Computed values

LaNi2In [R-3m] was studied in HSE12s+SOC, where its density of states within about 0.2 eV of the Fermi energy equals 0.540 states/eV per atom and its average Fermi velocity equals 5.178 10⁵ m/s. Ti2HfTe6 [No. 162] was studied in DFT (LDA), where its density of states within about 0.2 eV of the Fermi energy equals 0.470 states/eV per atom. Ni3Nb2Mg [No. 123] (+1.6% biaxial (001) strain at constant perpendicular cell length) was studied in HSEsol, where its density of states within about 0.2 eV of the Fermi energy equals 0.498 states/eV per atom, its E_strained − E_unstrained equals 8.132 meV per atom and its average of the two in-plane principal stresses (tension taken as positive) equals 5.789 GPa. Within DFT-HSE06, Co3YB2 [No. 191] is found to have a density of states within about 0.2 eV of the Fermi energy of 0.302 states/eV per atom. tetrataenite (FeNi) (uniaxial [100] strain of -3%) was studied in DFT-HSE06, where its density of states within about 0.2 eV of the Fermi energy equals 0.291 states/eV per atom, its spin polarization near the Fermi level equals -27.35 %, its largest local spin magnetic moment μ_spin equals 3.407 Bohr magnetons and its uniaxial stress (tension positive) equals -9.260 GPa. In the lab, unstrained FeNi (alloy, Fm-3m) shows an ordered moment of 2.6 μB (for Fe, neutron diffuse scattering). NbPt2Se3Te3 [P3m1] was studied in DFT-r2SCAN, where its density of states within about 0.2 eV of the Fermi energy equals 0.370 states/eV per atom. Within DFT-PBEsol, Pt3Ag2 [P-3m1] is found to have a density of states within about 0.2 eV of the Fermi energy of 0.839 states/eV per atom. Si2GeSn [No. 160] (at 8 GPa) was studied in rSCAN, where its density of states within about 0.2 eV of the Fermi energy equals 0.060 states/eV per atom. Within revTPSS, Sr2Au2GeSi [P4mm] is found to have a density of states within about 0.2 eV of the Fermi energy of 0.555 states/eV per atom. Cd3STe2 [No. 5] (with the lattice vectors of Hg3STe2) was studied in DFT-PBEsol, where its density of states within about 0.2 eV of the Fermi energy equals 0.030 states/eV per atom. Within DFT-HSE06, Sn4Rh4CaSr [No. 65] is found to have a density of states within about 0.2 eV of the Fermi energy of 0.275 states/eV per atom. Cu3Au-type Ir3Ti (+2% biaxial (001) strain at constant perpendicular cell length) was studied in TPSS, where its density of states within about 0.2 eV of the Fermi energy equals 0.703 states/eV per atom and its average Fermi velocity equals 4.570 10⁵ m/s. TaTi2Ge [No. 225] (with the lattice vectors of Ti2TaSn) was studied in HSE12, where its density of states within about 0.2 eV of the Fermi energy equals 0.603 states/eV per atom and its average Fermi velocity equals 4.136 10⁵ m/s. Ni3Sn [P63/mmc] (+1.6% biaxial strain in the (10-10) plane, other dimensions held) was studied in DFT-r2SCAN, where its density of states within about 0.2 eV of the Fermi energy equals 0.613 states/eV per atom, its E_strained − E_unstrained equals 8.363 meV per atom and its average of the two in-plane principal stresses (tension taken as positive) equals 6.338 GPa. Ga2NbTi3N2 [No. 156] was studied in rev-vdW-DF2, where its density of states within about 0.2 eV of the Fermi energy equals 0.488 states/eV per atom. Within mBEEF, In4AlP4Bi [Imm2] is found to have a density of states within about 0.2 eV of the Fermi energy of 0.054 states/eV per atom. Ga2RhMg3 [No. 71] was studied in HSEsol (remark: doubtful: it relaxed to a cell whose proportions differ from the given one's by over 8%), where its density of states within about 0.2 eV of the Fermi energy equals 0.338 states/eV per atom. Ge3Sn6C [No. 160] was studied in r2SCAN+SOC, where its density of states within about 0.2 eV of the Fermi energy equals 0.130 states/eV per atom. Fe4TiMg [No. 216] was studied in DFT-r2SCAN (remark: doubtful), where its density of states within about 0.2 eV of the Fermi energy equals 0.965 states/eV per atom, its spin polarization near the Fermi level equals -68.35 % and its largest local spin magnetic moment μ_spin equals 2.521 Bohr magnetons. Within DFT-HSE06, In5PdSc [No. 123] (remark: doubtful: the k-mesh, or the interpolation on it, may be too coarse) is found to have a density of states within about 0.2 eV of the Fermi energy of 0.374 states/eV per atom. Within DFT-r2SCAN, MoP [No. 187] (under +3% shear between [0001] and [11-20]) is found to have a density of states within about 0.2 eV of the Fermi energy of 0.375 states/eV per atom, an average Fermi velocity of 6.353 10⁵ m/s, an intraband plasma frequency ωp (isotropic average) of 5.486 eV, a (ρλ)_avg over directions of 11.53 10⁻¹⁶ Ω m², an E_strained − E_unstrained of 6.975 meV per atom and a shear stress τ of 5.194 GPa. Within DFT (LDA), NbReSSe3 [P3m1] is found to have a density of states within about 0.2 eV of the Fermi energy of 0.750 states/eV per atom and a largest local spin magnetic moment μ_spin of 0.000 Bohr magnetons. Within HISS, AgRuSc2C [No. 123] is found to have a density of states within about 0.2 eV of the Fermi energy of 0.426 states/eV per atom. Ga2Mn2La [No. 139] was studied in DFT-r2SCAN (remark: not the ground state), where its density of states within about 0.2 eV of the Fermi energy equals 0.596 states/eV per atom, its spin polarization near the Fermi level equals 16.22 % and its largest local spin magnetic moment μ_spin equals 4.005 Bohr magnetons. SnV2 [No. 139] (+1% isotropic strain within the (100) plane) was studied in GAM, where its density of states within about 0.2 eV of the Fermi energy equals 0.717 states/eV per atom, its average Fermi velocity equals 3.248 10⁵ m/s, its E_strained − E_unstrained equals 2.099 meV per atom and its average of the two in-plane principal stresses (tension taken as positive) equals 2.577 GPa. Within DFT (LDA), TaAlCu4 [F-43m] is found to have a density of states within about 0.2 eV of the Fermi energy of 0.888 states/eV per atom. CuAgBa2 [No. 160] (-3% isotropic strain within the (11-20) plane) was studied in DFT-HSE06, where its density of states within about 0.2 eV of the Fermi energy equals 0.595 states/eV per atom, its average Fermi velocity equals 4.322 10⁵ m/s, its E_strained − E_unstrained equals 6.845 meV per atom and its average of the two in-plane principal stresses (tension taken as positive) equals -0.958 GPa. Mo2HfC3 [No. 164] was studied in WC, where its density of states within about 0.2 eV of the Fermi energy equals 0.529 states/eV per atom. Within DFT-HSE06, V2ScN2 [No. 71] is found to have a density of states within about 0.2 eV of the Fermi energy of 0.322 states/eV per atom. Within r2SCAN+rVV10, Ti2S3Te [No. 156] is found to have a density of states within about 0.2 eV of the Fermi energy of 0.378 states/eV per atom, a G_VRH of 19.16 GPa, a polycrystalline Young's modulus (Hill) of 48.88 GPa, a C11 of 119.2 GPa, a C12 of 28.62 GPa and a C13 of 11.11 GPa. Within DFT-HSE06, BaFe2SbAs [I4mm] (remark: doubtful: a missing or small moment may come from starting with too little spin, or none) is found to have a density of states within about 0.2 eV of the Fermi energy of 0.317 states/eV per atom, a G_VRH of 41.03 GPa, a polycrystalline Young's modulus (Hill) of 102.6 GPa, a C11 of 173.7 GPa, a C12 of 22.02 GPa and a C13 of 56.35 GPa. Within DFT (LDA), CuZrGe2 [No. 129] is found to have a density of states within about 0.2 eV of the Fermi energy of 0.414 states/eV per atom.